Calculated properties

When As1 P1 Si1 Zn1 (I212121, no. 24) is calculated with GGA-PBEsol, the formation enthalpy is -0.24 eV/atom.

When Ga1 Mg1 N1 (P4/nmm, no. 129) is calculated with GGA-PBEsol, the volume per atom is 12.5 Å3/atom.

When Al6 Ni1 Rh3 (Amm2, no. 38) is calculated with GGA-PBEsol, the volume per atom is 13.4 Å3/atom.

When MoSiGe (P3212) (at 6 GPa) is calculated with GGA-PBEsol, the volume per atom is 13.6 Å3/atom.

When Al5 As6 In1 (P-31m, no. 162) (-3% [1-100] uniaxial strain) is calculated with PET-OMat-S (machine-learned potential), the E_strain is 4.199 meV atom⁻¹ and the σ_uniaxial (tensile > 0) is -2.290 GPa.

We ran GGA-PBEsol on As1 Bi6 La3 Sb2 (C2/m, no. 12) and found that its bulk modulus B is 61 GPa.

When ZnCdGeSe4 (I-4) is calculated with GGA-PBEsol, the ε(0) is 10.6.

We ran PET-MAD-S 1.6 (machine-learned potential) on As1 Cs2 F6 Rb1 (Fm-3m, no. 225) (-0.8% [110] uniaxial strain) and found that its volume per atom is 20.9 Å3/atom.

When YCu2Ge2 (I4/mmm) is calculated with LAK, the calculated band-gap energy is 0.00 eV.

We ran r²SCAN on Hf1 Li2 P2 (P-3m1, no. 164) and found that its formation enthalpy is -1.07 eV/atom.

When BiSb3S6 (Cm) (at 0.5 GPa) is calculated with rVV10, the lowest zone-centre optic mode frequency (negative when imaginary) is 48.13 cm-1.

We ran DFT-LDA on Au1 C8 Cu1 N6 (Cm, no. 8) (remark: doubtful) and found that its electron band mass is 8.62 m_e.

We ran MACE-MPA-0 (machine-learned potential) on Cu3 Ir1 (P-6m2, no. 187) and found that its Hill-averaged shear modulus G_H is 61.11 GPa, its Young's modulus (Voigt–Reuss–Hill average) is 163.7 GPa, its elastic stiffness constant C11 is 285.8 GPa, its elastic stiffness constant C12 is 164.2 GPa, its elastic stiffness constant C13 is 96.55 GPa and its elastic stiffness constant C33 is 255.4 GPa.

We ran PET-OMAD-S (machine-learned potential) on LaTaO4 (P2/c) and found that its Hill-averaged shear modulus G_H is 52.02 GPa, its Young's modulus (Voigt–Reuss–Hill average) is 134.8 GPa, its ν_H is 0.295, its longitudinal sound speed in the polycrystalline material is 4.880 km s⁻¹, its polycrystalline shear wave velocity is 2.630 km s⁻¹ and its Debye temperature from elastic constants is 361.6 K.

When Co1 Ge1 Pd5 Si2 (Amm2, no. 38) is calculated with MACE-MPA-0 (machine-learned potential), the bulk modulus B is 168 GPa.

When Li3 S2 Se2 V1 (Cmm2, no. 35) is calculated with r²SCAN (remark: doubtful), the hole conductivity effective mass (directional harmonic mean) is 1.670 m_e.

When Co1 In1 Mn1 Ni1 (F-43m, no. 216) is calculated with HSE, the lowest zone-centre optic mode frequency (negative when imaginary) is 178.0 cm-1.

When N4 Sn3 (R-3m, no. 166) is calculated with HSE, the volume per atom is 13.2 Å3/atom.

We ran BEEF-vdW on Al1 Ga1 N2 (P3m1, no. 156) ((10-10) in-plane biaxial strain of +2.4%, no out-of-plane cell relaxation) and found that its E_strain is 16.63 meV atom⁻¹ and its average in-plane normal stress (+ tensile, − compressive) is 9.533 GPa.

We ran r²SCAN on beta-Ag2Se and found that its cell parameter a is 4.456 Å, its lattice parameter b is 7.063 Å, its lattice constant c is 7.668 Å, its theoretical density is 8.112 g cm⁻³, its average nearest-neighbor distance ⟨d_NN⟩ is 2.657 Å and its minimum distance from Ag to any other atom is 2.648 Å. When Ag2Se (P212121) is measured, a = 4.336, b = 7.072, c = 7.779 Å (powder, 300 K, synchrotron XRD, on the paper's own axes) and the density is 8.24 g/cm³ (naumannite, calculated from X-ray cell).

We ran PET-MAD-S 1.6 (machine-learned potential) on Zr2Pt2GaSb (I-42d) (remark: without LO-TO splitting) and found that its highest phonon wavenumber at q = 0 (without LO–TO splitting) is 223 cm-1.

We ran optB88-vdW on Fe3Ir4Ga (P4/mmm) and found that its N(E) within ~0.2 eV of E_F is 1.055 states/eV per atom, its spin polarization ratio near the Fermi energy is -26.37 % and its maximum local spin moment is 3.063 μB.

We ran GGA-PBEsol on Ba1 Ca1 Hg1 Sb2 (Cmc21, no. 36) and found that its volume per atom is 31.8 Å3/atom.

When L12 PtCu3 ((001) in-plane biaxial strain of +2.4%, no out-of-plane cell relaxation) is calculated with SevenNet-0 (machine-learned potential) (remark: without LO-TO splitting), the highest phonon wavenumber at q = 0 (without LO–TO splitting) is 193 cm-1.